Computed values

crystal & space group & system & method & remark & highest phonon wavenumber at q = 0 (without LO–TO splitting) [cm-1] & experiment \\
\hline
rock-salt TiC & Fm-3m & at 6 GPa & PBEsol & without LO-TO splitting & 562 & - \\
zhangpeishanite (BaFCl) & - & - & PBEsol & without LO-TO splitting & 284 & - \\
HfNbB2 & R-3m & on the lattice of HfNbC2 & r2SCAN & without LO-TO splitting & 687 & - \\
rhombohedral cesium lutetium sulfide (CsLuS2) & No. 166 & - & PBEsol & without LO-TO splitting & 279 & - \\
3C-gallium phosphide & - & - & PBEsol & without LO-TO splitting & 357 & highest zone-centre phonon 364.2 cm⁻¹ (far-infrared ellipsometry) \\
tetragonal Zn2MgS2Se & No. 119 & - & PBEsol & without LO-TO splitting & 363 & - \\
tetragonal hafnium zirconium nitride (HfZrN2) & No. 123 & - & MACE-MPA-0 (machine-learned potential) & without LO-TO splitting & 455 & - \\
rhombohedral GeSiC2 & No. 160 & +3% isotropic strain within the (0001) plane & PBEsol & without LO-TO splitting & 904 & - \\
hexagonal lithium barium arsenide (LiBaAs) & No. 194 & - & PET-OMAD-S (machine-learned potential) & without LO-TO splitting & 337 & - \\
HfTiC2 & I41/amd & - & PET-OMAD-S (machine-learned potential) & without LO-TO splitting & 633 & - \\
trigonal titanium molybdenum germanide (TiMoGe) & No. 156 & - & PBEsol & without LO-TO splitting & 287 & - \\
tetragonal strontium zinc nitride (Sr2ZnN2) & No. 139 & - & PBEsol & without LO-TO splitting & 661 & - \\
cubic lithium antimonide & - & - & PBEsol & without LO-TO splitting & 342 & - \\
tetragonal Ti-Cu-Al compound Ti2CuAl & No. 123 & - & EAM (force field) & without LO-TO splitting & 286 & - \\
wurtzite magnesium selenide & No. 186 & - & PBEsol & without LO-TO splitting & 289 & - \\
tetragonal GaIn2P2As & No. 119 & - & PBEsol & without LO-TO splitting & 327 & - \\